{"formula": "ThRhGe", "sg": "#187", "xc": "DFT (r2SCAN)", "mean atomic volume [Å³/atom]": 21.0}
{"formula": "BaGe2S4", "sg": "#12", "xc": "DFT (r2SCAN)", "mean atomic volume [Å³/atom]": 31.7}
{"formula": "Sr8LaRh", "sg": "#166", "xc": "DFT (r2SCAN)", "mean atomic volume [Å³/atom]": 51.8}
{"formula": "RbK2Au3As2", "sg": "#166", "case": "start: r²SCAN", "xc": "GW (G0W0 from r2SCAN)", "calculated band-gap energy [eV]": 1.67}
{"formula": "Y2O2Te", "sg": "#139", "xc": "DFT-PBE", "mean atomic volume [Å³/atom]": 19.4}
{"formula": "HoAl3C3", "sg": "P63/mmc", "xc": "DFT-PBE", "shear modulus [GPa]": 137.2, "Young's modulus of elasticity [GPa]": 320}
{"formula": "Ti2N", "sg": "P63mc", "xc": "DFT (r2SCAN)", "largest atom-resolved magnetic moment [Bohr magnetons]": 0.28, "μ_0M [T]": 0.22, "absolute spin polarisation at the Fermi level [%]": 36, "min(E_non-FM) − E_FM [meV per magnetic atom]": 5}
{"formula": "Mn2RhGe", "sg": "#123", "xc": "DFT (r2SCAN)", "ΔE_f [eV/atom]": -0.36}
{"formula": "LiOsO4", "sg": "I-4", "xc": "DFT-PBE", "ΔE_f [eV/atom]": -1.29}
{"formula": "EuPd2AuSb", "sg": "P4/nmm", "xc": "DFT (r2SCAN)", "mean atomic volume [Å³/atom]": 21.7}
{"formula": "RbYS2", "sg": "#166", "xc": "DFT (r2SCAN)", "ΔE_f [eV/atom]": -2.16}
{"formula": "K3NaPd2Te4", "sg": "#25", "xc": "DFT (r2SCAN)", "ΔE_f [eV/atom]": -0.91}
{"formula": "Li6SrON2", "sg": "#166", "xc": "DFT (r2SCAN)", "ΔE_f [eV/atom]": -0.92}
{"formula": "CsSrCrUO6", "sg": "#216", "xc": "DFT (r2SCAN)", "calculated direct gap E_g^dir [eV]": 1.09}
{"formula": "Ra2TeF2", "sg": "#139", "xc": "r2SCANh", "calculated direct gap E_g^dir [eV]": 3.46, "ρ [g/cm3]": 7.04, "energy relative to competing phases [meV/atom]": -12}
{"formula": "KCuSn3", "sg": "#107", "xc": "DFT-PBE", "ρ [g/cm3]": 5.59, "energy relative to competing phases [meV/atom]": 10, "atomization energy per atom [eV/atom]": 2.92, "N(E_F) [per eV per atom]": 0.38}
{"formula": "Lu2Co3Ir", "sg": "#194", "case": "treated as non-magnetic", "xc": "DFT (r2SCAN)", "ΔE_f [eV/atom]": -0.32}
{"formula": "TlBr", "sg": "#148", "xc": "DFT-PBE", "calculated direct gap E_g^dir [eV]": 2.61, "experiment": "TlBr (Pm-3m): smallest direct gap = 3.05 eV (optical)"}
{"formula": "Al2SiS", "sg": "#122", "xc": "hybrid DFT (HSE06)", "calculated direct gap E_g^dir [eV]": 2.15}
{"formula": "MnHf(BO3)2", "sg": "C2", "xc": "r2SCAN+U", "calculated band-gap energy [eV]": 3.55}
{"formula": "CsBiHg2Br6", "sg": "#7", "xc": "r2SCAN+rVV10", "ΔE_f [eV/atom]": -0.95}
{"formula": "CsIBr2", "sg": "#166", "xc": "r2SCAN+rVV10", "net spin moment [μB/atom]": 0.00}
{"formula": "Li15Sb2As3", "sg": "#12", "xc": "r2SCANh", "calculated direct gap E_g^dir [eV]": 2.01, "calculated band gap with SOC [eV]": 1.59, "ρ [g/cm3]": 3.06, "energy relative to competing phases [meV/atom]": 29}
{"formula": "Ta4N5", "sg": "#87", "xc": "DFT-PBE", "ΔE_f [eV/atom]": -1.08}